Calculated properties

[DFT-LDA] Ga₄As₃P (space group P4̄3m, cubic): calculated VBM–CBM gap = 0.58 eV [experiment: Ga4As3P (alloy, F-43m): band gap = 1.72 eV (film, photoluminescence)]